How well do first-principles methods describe CS2 (Cmce)?

Highest zone-center phonon (calculated without LO-TO splitting). Experiment gives 1530 cm⁻¹ (ATR infrared). Calculations give 1537 cm⁻¹ with BEEF-vdW, 1523 cm⁻¹ with rev-vdW-DF2, 1594 cm⁻¹ with HSE06+D3, 1508 cm⁻¹ with rVV10 and 1576 cm⁻¹ with r²SCAN+D3(BJ).

Density. In the lab it is 1.554 g/cm³. Calculations give 1.428 g/cm³ with HSE06+D3, 1.62 g/cm³ with r²SCAN+D4, 1.65 g/cm³ with rev-vdW-DF2 and 1.67 g/cm³ with r²SCAN+rVV10.